| Crystal | Space group | System | Functional | Result | observed |
|---|---|---|---|---|---|
| tetragonal CdP2 | I4122 | temperature: 300 | Boltzmann equation in r2SCAN | average lattice thermal conductivity at 300 K from the Boltzmann transport equation with r2SCAN 5.22 W/(m·K); lowest directional κ_L at 300 K (r2SCAN) 4.35 W/(m·K); ratio of the largest to the smallest principal lattice thermal conductivity at 300 K calculated with r2SCAN 1.6; mean fractional phonon linewidth ⟨Γ/ω⟩ at T = 300 K from r²SCAN 1.6 %; coherence fraction κ_C/(κ_P + κ_C) at 300 K from r2SCAN BTE calculations 1.44 % | CdP2 (P43212): thermal conductivity 15 W/(m K) (single crystal, 300 K) |
| Zn2Te3O8 | C2/c | - | r2SCAN | bulk modulus K 47 GPa | - |